Simulation summary

Formula  Symmetry  System  Method  Remark  Result  observed
Mg2HgZnO4  Amm2  -  r2SCAN  -  computed lowest direct band-gap energy E_dir 1.018 eV  -
SrPbZr2O6  I-42m  +2% axial strain in the [100] direction  PBEsol  -  computed E_gap 3.3 eV  -
Pd2BiSb  P-6m2  -  SevenNet-0 (machine-learned potential)  -  formation energy from the elements -0.4 eV per atom  -
HfTi3O8  Cm  (010) in-plane biaxial strain of +2.4%  PBEsol  -  computed E_gap 2.9 eV  -
LaB12Pb  P4/mmm  (001) in-plane biaxial strain of -1%  PET-MAD-S 1.6 (machine-learned potential)  -  average volume per atom 10 Å3/atom  -
AuLiGa  F-43m  -  MACE-MPA-0 (machine-learned potential)  -  G_Hill 4.78 GPa; E_Hill 13.87 GPa; second-order elastic constant C11 56.97 GPa; second-order elastic constant C12 42.05 GPa; second-order elastic constant C44 3.52 GPa; Poisson's ratio (Hill) 0.451  -
AlBiFe2O6  R3  on the lattice of TiBiFe2O6  r2SCAN  -  maximum site-projected spin moment 3.976 μB  -
disilicon dinitride oxide  Cmc2_1  -  r2SCAN  -  average volume per atom 12 Å3/atom  volume = 11.76 Å³/atom (diffraction)
NbW2Si6  C2/m  -  PBE  -  DOS within ~0.2 eV of E_F 0.256 states/eV per atom  -
thallium arsenic selenide  R3m  -  r2SCAN  -  crystallographic density D_x 7.291 g/cm^3; mean nearest-neighbour distance 2.733 Å; a-axis length 10.07 Å; unit cell dimension c 7.190 Å; mean radius of the first coordination shell around the selenium site 2.402 Å  density = 7.83 g/cm³, a = 9.8, c = 7.08 Å
Ta  Fm-3m  -  PBE  doubtful: the cell is unstable against strain in DFT  second-order elastic constant C11 115.7 GPa; second-order elastic constant C12 228.1 GPa; second-order elastic constant C44 65.52 GPa  -
PbCaTi2O6  P4/mmm  at 1.5 GPa  r2SCAN+rVV10  -  average volume per atom 12 Å3/atom  -
K3TaO8  I-42m  (001) in-plane biaxial strain of -1.5%  r2SCAN+D3(BJ)-ATM  doubtful  harmonic mean of the directional hole effective masses 3.636 m_e  -
WReSe3Te  -  2D sheet  LDA  -  DOS within ~0.2 eV of E_F 0.437 states/eV per atom  -
Ru4Ge3C  R3  +1% axial strain in the [0001] direction  optB88-vdW  -  average volume per atom 14 Å3/atom  -
Hf9W3CrAs  P63/mmc  -  PBE  -  maximum site-projected spin moment 0.000 μB  -
WZrS4  P-6m2  -  LDA  -  incompressibility 61 GPa  -
Nb3W3C5  Cm  +2.4% axial strain in the [100] direction  PBE  -  average volume per atom 12 Å3/atom  -
TiAuCu2  P4/mmm  -3% biaxial strain in the (001) plane  PBE  -  computed E_gap 0.0 eV  -
TiMoSeS  P3m1  -  PBE  -  DOS within ~0.2 eV of E_F 0.700 states/eV per atom; average electron speed at the Fermi level 3.790 10⁵ m/s  -
La4Y2O9  R3  -  PBEsol  -  Debye temperature from elastic constants 336.4 K  -
AuCuSnBi  P3m1  -  r2SCAN  -  formation energy from the elements 0.0 eV per atom  -
Mg3SbBi  P3m1  (0001) in-plane biaxial strain of -0.8%  PBEsol  -  a-axis length 4.566 Å; unit cell dimension c 7.293 Å; crystallographic density D_x 5.089 g/cm^3; mean nearest-neighbour distance 2.898 Å; shortest Bi nearest-neighbour distance 2.871 Å; d_max from Bi to its first coordination shell 3.106 Å  -
PdPtSbAs  P3m1  -  PBEsol  -  average volume per atom 19 Å3/atom  -
PdAu6CoIn2  P3m1  -  AM05  not the ground state  near-E_F spin polarization -53.52 %; maximum site-projected spin moment 1.798 μB  -
CdInAlO4  R3m  +1% axial strain in the [0001] direction  PBE+D3  doubtful: the differences between the cells may be largely numerical noise or rounding  electron effective mass 0.20 m_e  -
InGaSSe  -  2D sheet  HSE06@PBE  doubtful  electron affinity (EA) 3.6 eV  -
KCd4P3  R-3m  (0001) in-plane biaxial strain of -1.5%  PBEsol+D3(BJ)  -  elastic strain energy 4.214 meV/atom; direction-averaged in-plane stress σ_ip (positive for tension) -2.066 GPa  -
HfWCN  Pmn2_1  -  revPBE  -  DOS within ~0.2 eV of E_F 0.649 states/eV per atom  -
Pb4Sb2S5Te2  R-3m  -  r2SCAN  -  electron effective mass 0.13 m_e  -
hexagonal boron nitride  -  strained +2.25% in shear between [1-100] and [11-20]  PBE0@PBE  -  computed E_gap 5.5 eV  unstrained BN (hexagonal (α-BN), P63/mmc): band gap = 6.0 eV (approximate)
Ga4N3As  Pmm2  strained +1.5% in shear between [010] and [100]  PBE  -  computed E_gap 0.0 eV  -